Computed values

BaErAgS3 in C2/m
functional: r2SCANh, of the electrons alone, at long wavelengths
optical birefringence: 0.026
n: 2.385

rutile MgF2
functional: r2SCAN, of the electrons alone, at long wavelengths
optical birefringence: 0.012
n: 1.397
observed: size of the birefringence = 0.012 (single crystal, green light, optically positive), refractive index = 1.39 (at 633 nm)

yttrium manganese oxide (Y3MnO7) in C2221
functional: HSE06, on the structure from r2SCAN, of the electrons alone, at long wavelengths
optical birefringence: 0.267
n: 2.264

ordered AlSb0.125As0.875 in F-43m
functional: r2SCANh, of the electrons alone, at long wavelengths
optical birefringence: 0.000
n: 2.854

scandium gallium oxide (Sc3Ga5O12) in Ia-3d
functional: r2SCANh, of the electrons alone, at long wavelengths
optical birefringence: 0.000
n: 1.991

monoclinic Bi2Te2O5(TeO3)2
functional: HSE06, of the electrons alone, at long wavelengths
optical birefringence: 0.046
n: 2.130
observed: Bi2Te2O5(TeO3)2 (chekhovichite, P21): refractive index = 2.65 (at 589 nm, greatest principal value)

Aurivillius-phase BaBi2Nb2O9
functional: HSEsol, of the electrons alone, at long wavelengths
optical birefringence: 0.097
n: 2.361

orthorhombic SrGe2
functional: r2SCAN, of the electrons alone, at long wavelengths
optical birefringence: 0.106
n: 3.637

gallium telluride (Ga2Te3) in Cc
functional: r2SCANh, of the electrons alone, at long wavelengths
optical birefringence: 0.118
n: 2.968

strontium niobium oxide (Sr5Nb3O13) in P63/m
functional: HSE06, on the structure from r2SCAN, of the electrons alone, at long wavelengths
optical birefringence: 0.012
n: 1.742

calcium tungsten oxide (CaWO4) in I41/a
functional: r2SCAN+U, of the electrons alone, at long wavelengths
optical birefringence: 0.012
n: 1.898
observed: size of the birefringence = 0.016 (scheelite, at 589 nm, natural), refractive index = 1.92 (scheelite, at 589 nm, mean index)

MgTa2O6 in Pbcn
functional: HSE06, of the electrons alone, at long wavelengths
optical birefringence: 0.144
n: 1.992
observed: MgTa2O6 (P42/mnm): refractive index = 2.18 (along c, direct focusing in a polarizing microscope)

strontium iron aluminum oxide (Sr2FeAl3O8) in P21
functional: HSE06, on the structure from r2SCAN+U, of the electrons alone, at long wavelengths
optical birefringence: 0.023
n: 1.701

sodium erbium titanium oxide (NaErTi2O6) in Pmn21
functional: r2SCANh, of the electrons alone, at long wavelengths
optical birefringence: 0.099
n: 2.262

spinel Mg2GeO4
functional: r2SCAN, of the electrons alone, at long wavelengths
optical birefringence: 0.000
n: 1.780
observed: refractive index = 1.769 (powder, at 589 nm, grain immersion in white light)

Y2HgO4 in C2/m
functional: r2SCANh, of the electrons alone, at long wavelengths
optical birefringence: 0.134
n: 2.042

lanthanum copper sulfide (LaCu3S3) in P-31m
functional: HSE06, of the electrons alone, at long wavelengths
optical birefringence: 0.146
n: 2.707

cadmium beryllium sulfide (CdBeS2) in Pna21
functional: r2SCAN, of the electrons alone, at long wavelengths
optical birefringence: 0.061
n: 2.305

rh-In2O3
functional: PBE0, of the electrons alone, at long wavelengths
optical birefringence: 0.051
n: 2.035
observed: In2O3 (Ia-3): refractive index = 2.043 (single crystal, at 800 nm)

NaAg3O2 in Ibam
functional: r2SCAN, of the electrons alone, at long wavelengths
optical birefringence: 0.178
n: 2.461

BeZnSi2P4 in I-4
functional: r2SCANh, of the electrons alone, at long wavelengths
optical birefringence: 0.024
n: 2.944

K4GeSe4 in Pnma
functional: r2SCAN, of the electrons alone, at long wavelengths
optical birefringence: 0.022
n: 1.940

wurtzite-derived Mg2SbN3
functional: HSE06, of the electrons alone, at long wavelengths
optical birefringence: 0.084
n: 2.166

calcium molybdenum oxide (Ca3MoO6) in R-3
functional: HSE06, of the electrons alone, at long wavelengths
optical birefringence: 0.042
n: 1.925

orthoenstatite-type MgGeO3
functional: HSE06, of the electrons alone, at long wavelengths
optical birefringence: 0.016
n: 1.725
observed: MgGeO3 (phase not stated): refractive index = 1.741 (at 589 nm, least principal value)

chalcopyrite AgGaTe2
functional: HSE06+D3, of the electrons alone, at long wavelengths
optical birefringence: 0.006
n: 2.952
observed: size of the birefringence = 0.038 (at 1300 nm), refractive index = 3.3 (chalcopyrite)

calcium silver vanadium oxide (CaAgVO4) in Pnma
functional: r2SCAN+U, of the electrons alone, at long wavelengths
optical birefringence: 0.175
n: 2.020

ordered In0.75Al0.25N in Cm
functional: r2SCAN, of the electrons alone, at long wavelengths
optical birefringence: 0.054
n: 2.599

magnesium zirconium oxide (MgZr2O5) in Cmcm
functional: r2SCAN, of the electrons alone, at long wavelengths
optical birefringence: 0.075
n: 1.930

calcium beryllium tin phosphide (CaBeSn2P4) in I-4
functional: B3LYP, of the electrons alone, at long wavelengths
optical birefringence: 0.087
n: 2.989

silver magnesium aluminum telluride (AgMg2AlTe4) in I-42m
functional: r2SCANh, of the electrons alone, at long wavelengths
optical birefringence: 0.043
n: 2.406

rutile SnO2 in P42/mnm
functional: r2SCANh, of the electrons alone, at long wavelengths
optical birefringence: 0.090
n: 1.973
observed: size of the birefringence = 0.1 (cassiterite, single crystal, natural gem), refractive index = 2 (rutile, approximate)